Compound; Space group; Case; Method; Remark; Result; lab value
CdZnGeO₄; Imma; -; HSE06@PBE; -; calculated Eg 2.52 eV; -
Zn3InGaO6; R3m; -; DFT-LDA; -; heat of formation -2.01 eV atom⁻¹; -
SrNbO₃; Imma; -; DFT (PBE); doubtful: it includes the strain energy of another functional's geometry; relative energy vs. the Pm3̄m polymorph -7.92 meV per atom; -
Ga3AlAs4; P-4m2; -; PBE0+D4; -; calculated Eg 2.19 eV; Ga0.75Al0.25As (alloy, F-43m): band gap = 1.81 eV (film, 300 K, direct, reflectivity)
CuBr; Pa3̄; pressurized to 2 GPa; PET-OMAD-S (machine-learned potential); -; softest optical mode frequency at q = 0 (negative if unstable) 42.29 cm⁻¹; -
InGaAl₂O₆; R3; (0001) biaxial strain, ε = -3.6%; SCAN; -; harmonic average of the effective mass of holes over crystal directions 2.050 m₀; -
CoFe; P6̄m2; -; PW91; not the ground state; "near-Fermi-level density of states (DOS, window half-width ≈ 0.2 eV) 1.592 states/eV per atom; spin polarisation in the vicinity of the Fermi level -50.60 %; highest spin magnetic moment among all atomic sites 2.283 μB"; CoFe (ordered CsCl type, Pm-3m): ordered moment = 3.05 μB (for Fe, approximate)
WTi₃O₈; C2/m; +2.25% equibiaxial strain in (010), other strain components zero; DFT (PBE); -; calculated Eg 0.00 eV; -
SrZrO3; Pnma; +0.75% biaxial strain in the (001) plane; rigid-ion Morse (force field); -; volume 14.2 Å³ per atom; unstrained SrZrO3 (Pnma): volume = 13.79 Å³/atom (diffraction)
MnGa4; Im-3m; +3.6% biaxial strain in the (001) plane; DFT (PBEsol); -; volume 17.7 Å³ per atom; -
CuSn₃O₄; P4mm; (001) biaxial strain, ε = +2%; rev-vdW-DF2; -; perpendicular strain ε⊥ along the (001) normal -2.348 %; -
TiSTe; P3m1; -; r2SCAN+rVV10; -; near-Fermi-level density of states (DOS, window half-width ≈ 0.4 eV) 0.389 states/eV per atom; -